Computed values

- chalcopyrite CdSiAs<sub>2</sub> [I-42d, tetragonal], (103) face: r2SCAN surface energy γ 0.8 J m-2
- HgGeTe2 [R-3m]: r2SCAN+rVV10 E<sub>f</sub> -0.1 eV atom⁻¹
- Mo<sub>2</sub>MnRu<sub>3</sub>Al<sub>2</sub> [Pn-3m, cubic]: r2SCAN calculated band gap E<sub>g</sub> 0.0 eV
- AgNiFeSnO5 [Pca21]: r2SCAN+U largest site-resolved magnetic moment 3.72 μB, saturation magnetic polarisation J<sub>s</sub> 0.00 T, magnetic energy difference ΔE = E<sub>other</sub> − E<sub>FM</sub> (lowest-energy other order) -158 meV per magnetic atom
- Ba<sub>3</sub>IrO<sub>5</sub> [C2/m, monoclinic]: r2SCAN net magnetization 0.0 Bohr magnetons per atom
- Sr<sub>3</sub>Al<sub>4</sub>P<sub>2</sub> [P-4m2, tetragonal], treated as non-magnetic: r2SCAN volume per atom 26 Å³ per atom
- MnRu<sub>2</sub>Ga<sub>2</sub>Ge [P4mm, tetragonal], (102) face: r2SCAN surface energy γ 1.4 J m-2
- HfGe<sub>2</sub>N<sub>4</sub> [Pnma, orthorhombic]: r2SCAN ρ<sub>calc</sub> 6.89 g/cm3, energy relative to the most stable decomposition products 17 meV/atom, cohesive energy E<sub>c</sub> 5.47 eV atom⁻¹
- Li<sub>6</sub>O<sub>2</sub>(O<sub>2</sub>) [C2/m, monoclinic]: r2SCAN energy relative to the most stable decomposition products 55 meV/atom, cohesive energy E<sub>c</sub> 3.83 eV atom⁻¹
- LiZn<sub>2</sub>CoMn<sub>2</sub>O<sub>8</sub> [P4<sub>3</sub>2<sub>1</sub>2, tetragonal], element: Li: r2SCAN+U average binding energy of lithium to the host lattice 4.86 eV, average open-circuit voltage (OCV) for full lithium removal 4.86 V, relative volume increase over the lattice with all lithium extracted 0.4 %, E<sub>hull</sub> of the fully Li-depleted phase (that phase excluded from the hull) 68 meV/atom, strain ε<sub>max</sub> on complete Li removal 0.3 %
- ScPO4 [I41/a]: r2SCAN shear modulus μ 84 GPa, Young's modulus of elasticity 219 GPa
- ScAlNb2N4 [P-3m1]: r2SCAN E<sub>f</sub> -1.6 eV atom⁻¹
- Cu<sub>5</sub>AuSnGe [Pmm2, orthorhombic]: r2SCAN E<sub>f</sub> 0.0 eV atom⁻¹
- Y7Zn2H10 [I4/mmm]: PBEsol shear modulus μ 47 GPa, Young's modulus of elasticity 117 GPa
- Y<sub>6</sub>O<sub>6</sub>Te<sub>2</sub>ClF [R3m, rhombohedral]: r2SCAN+rVV10 shear modulus μ 38 GPa, Young's modulus of elasticity 97 GPa
- NiGaSbS4 [Pnma]: r2SCAN+rVV10 ρ<sub>calc</sub> 4.27 g/cm3, energy relative to the most stable decomposition products 55 meV/atom, cohesive energy E<sub>c</sub> 3.80 eV atom⁻¹
- Al<sub>3</sub>CO<sub>2</sub> [P2<sub>1</sub>/c, monoclinic]: r2SCAN+rVV10 E<sub>f</sub> -1.9 eV atom⁻¹
- Ba3ScInN4 [P21/m]: r2SCAN volume per atom 22 Å³ per atom
- ordered CuZr<sub>0.5</sub>Ti<sub>0.5</sub>O<sub>3</sub> [C2/c, monoclinic]: r2SCAN volume per atom 11 Å³ per atom
- Nb<sub>4</sub>B [Pmc2<sub>1</sub>, orthorhombic]: r2SCAN E<sub>f</sub> -0.3 eV atom⁻¹
- Co<sub>3</sub>Ag<sub>3</sub>Sb<sub>4</sub> [I-43d, cubic]: r2SCAN+rVV10 calculated band gap E<sub>g</sub> 0.0 eV
- CaSnO<sub>3</sub> [Pnma, orthorhombic], (101) face: r2SCAN surface energy γ 1.4 J m-2
- Bi<sub>2</sub>CoMnO<sub>6</sub> [C2/c, monoclinic]: r2SCAN+U ρ<sub>calc</sub> 8.74 g/cm3, energy relative to the most stable decomposition products 22 meV/atom
- AgNbO<sub>3</sub> [I4<sub>1</sub>, tetragonal]: r2SCAN shear modulus μ 21 GPa, Young's modulus of elasticity 53 GPa
- WCuSi<sub>2</sub> [P4/nmm, tetragonal]: r2SCAN net magnetization 0.0 Bohr magnetons per atom
- Zn<sub>4</sub>CO [R3m, rhombohedral]: r2SCAN ρ<sub>calc</sub> 5.35 g/cm3, energy relative to the most stable decomposition products 506 meV/atom, cohesive energy E<sub>c</sub> 2.76 eV atom⁻¹, D(E<sub>F</sub>) 0.18 per eV per atom
- Mn<sub>2</sub>GaGe [P4/mmm, tetragonal]: r2SCAN shear modulus μ 28 GPa, Young's modulus of elasticity 76 GPa
- Mn<sub>3</sub>Ni [P6<sub>3</sub>/mmc, hexagonal]: r2SCAN, by a search for non-collinear orders net moment μ<sub>net</sub> with unconstrained spin directions 0.00 μB per formula unit
- Hg<sub>2</sub>MnF<sub>6</sub> [P2<sub>1</sub>/c, monoclinic]: r2SCAN+U+rVV10 ρ<sub>calc</sub> 8.56 g/cm3, energy relative to the most stable decomposition products 21 meV/atom
- P<sub>2</sub>O<sub>5</sub> [C2, monoclinic]: B3LYP volume per atom 14 Å³ per atom; vs measured: P2O5 (Pnma): volume = 11.50 Å³/atom (233 K, diffraction)
- NbV2C [Cmcm], (041) surface: r2SCAN surface energy γ 2.9 J m-2
- ZrCoNi<sub>2</sub>P [I4/mmm, tetragonal]: r2SCAN+rVV10 net magnetization 0.0 Bohr magnetons per atom